When CaGe$_{4}$O$_{9}$ (C2) is calculated with HSE06+BSE, the refractive index at 589 nm with excitons is 1.878.
We ran PBEsol on NaLiCd$_{3}$O$_{4}$ (Cm) (remark: doubtful) and found that its hole mass (harmonic mean over directions) is 0.553 m_e.
When Cd2SnGeP4 (I-4) is calculated with LDA, the energy of formation is -0.08 eV/atom.
When AcHgO$_{6}$I (P312) (-1.5% biaxial strain parallel to (0001)) is calculated with PBEsol, the energy relative to the unstrained cell is 4.478 meV/atom and the mean in-plane stress, positive in tension is -3.081 GPa.
We ran vdW-DF2 on gamma′-trinickel aluminide (Pm$\bar{3}$m) (remark: without LO-TO splitting) and found that its top optical phonon is 286 cm-1.
We ran PET-OMat-S (machine-learned potential) on Rh$_{6}$CuNiAl$_{4}$ (I4/mmm) (-2.25% biaxial strain parallel to (100)) and found that its volume is 12.9 Å³/atom.
We ran vdW-DF3-opt1 on GeSnSSe (Cm) and found that its energy of formation is -0.39 eV/atom.
When Al$_{3}$B$_{2}$P$_{3}$As$_{2}$ (R3m) (+0.75% biaxial strain parallel to (0001)) is calculated with r2SCAN, the lowest optical phonon at the zone centre (negative if imaginary) is 70.61 cm⁻¹.
When cubic boron phosphide (-0.8% uniaxial deformation along [001]) is calculated with PET-MAD-S 1.6 (machine-learned potential), the energy relative to the unstrained cell is 0.672 meV/atom and the uniaxial stress, positive in tension is -2.331 GPa.
When Mg2Zn3S3Te2 (R3m) is calculated with HLE17, the computed smallest direct gap is 1.449 eV.
We ran r2SCAN on Al$_{4}$InP$_{3}$Se$_{3}$ (Pmm2) (at the lattice parameters of Al$_{4}$GaP$_{3}$Se$_{3}$) (remark: without LO-TO splitting) and found that its top optical phonon is 479 cm-1.
We ran AM05 on Mg$_{4}$Sn$_{3}$GeP$_{8}$ (P1) (remark: doubtful: it includes the strain energy of another functional's geometry) and found that its energy of formation is -0.27 eV/atom.
We ran rev-vdW-DF2 on Zn2SnGeO6 (R3) and found that its hole mass (harmonic mean over directions) is 2.331 m_e.
When AlGaS$_{3}$ (Cc) is calculated with BEEF-vdW, the longitudinal speed of sound in a polycrystal is 4.787 km/s, the transverse speed of sound in a polycrystal is 2.924 km/s and the elastic Debye temperature is 339.6 K.
We ran AM05 on CdZn$_{4}$SSe$_{4}$ (R3m) and found that its energy of formation is -0.56 eV/atom.
When TaVSn (Imma) (at the lattice parameters of TaVAl) is calculated with r2SCAN, the phonon-limited resistivity at 300 K is 50.1 μΩ cm.
When Hf$_{2}$ZrN$_{2}$ (C2/m) is calculated with HSE06, the computed band gap is 0.00 eV.
We ran HSE06 on Pb5SSeTe3 (R3m) and found that its volume is 31.8 Å³/atom.
When Na$_{2}$HgO$_{2}$ (I4/mmm) is calculated with rVV10, the computed band gap is 1.68 eV.
Experiment gives unstrained WO3 (P21/c) a volume of 13.24 Å³/atom (diffraction). We ran r2SCAN on tungsten(VI) oxide (WO$_{3}$) (P$\bar{4}$2$_{1}$m) (+0.75% biaxial strain parallel to (001)) and found that its volume is 14.0 Å³/atom.
When MnGa$_{2}$ (P4/mmm) is calculated with LDA (remark: without LO-TO splitting), the top optical phonon is 324 cm-1.
When ZrRuFeSi (F$\bar{4}$3m) is calculated with AM05 (remark: doubtful: the gap is so narrow that the bands may be inverted), the mean electron mass is 0.54 m_e.
We ran PBEsol+DMFT on Mn3FeAl4 (P4/mmm) (+1.5% biaxial strain in the (110) plane) and found that its largest lasting moment of a d shell in the paramagnet is 2.181 μB and its largest instantaneous moment of a d shell is 2.703 μB.
We ran r2SCAN on MgPd$_{2}$ (Fd$\bar{3}$m) (remark: doubtful) and found that its density of states within about 0.2 eV of the Fermi level is 0.539 states/eV per atom.
When lithium tetraselenophosphate (Li$_{3}$PSe$_{4}$) (P$\bar{4}$3m) is calculated with PBEsol, the elastic constant C44 is 2.65 GPa, the Poisson's ratio (Hill average) is 0.292, the longitudinal speed of sound in a polycrystal is 2.452 km/s, the transverse speed of sound in a polycrystal is 1.328 km/s and the elastic Debye temperature is 141.6 K.
We ran HSE06 on Ca$_{2}$AuMg (P4/mmm) and found that its density of states within about 0.2 eV of the Fermi level is 0.641 states/eV per atom and its mean Fermi velocity is 6.095 10⁵ m/s.
When VSi5C6 (P3m1) is calculated with HSE06, the computed band gap is 0.00 eV.
When TiNi$_{2}$Cu (I$\bar{4}$m2) is calculated with PBEsol, the lowest optical phonon at the zone centre (negative if imaginary) is 186.8 cm⁻¹, the resistivity from phonons at 300 K (in the basal plane) is 8.482 μΩ cm, the resistivity from phonons at 300 K (along c) is 15.19 μΩ cm, the electron-phonon coupling constant λ is 0.152 and the electrons' mean free path at 300 K is 14.43 nm.
Experiment gives HgTe (F-43m) a thermal conductivity of 2 W/(m K) (sphalerite, 300 K). When zincblende mercury telluride is calculated with PBEsol (remark: doubtful: two programs disagree under PBEsol), the mean lattice thermal conductivity at 300 K is 2.220 W/(m K) and the mean lattice thermal conductivity at 300 K with a single isotope of each element is 2.230 W/(m K).
When MnZnGe (P4/nmm) is calculated with HISS (remark: not the ground state), the net moment is 1.32 μB/atom.
When Cd$_{3}$Pt$_{4}$In (I4/mmm) is calculated with r2SCAN+SOC (remark: doubtful: it includes the strain energy of another functional's geometry), the energy of formation is -0.40 eV/atom.
We ran r2SCAN on PtCu$_{2}$Al$_{3}$ (Cmmm) and found that its density of states within about 0.2 eV of the Fermi level is 0.239 states/eV per atom, its Drude plasma energy (mean over directions) is 6.630 eV and its resistivity times mean free path, ρλ (mean over directions) is 12.04 10⁻¹⁶ Ω m².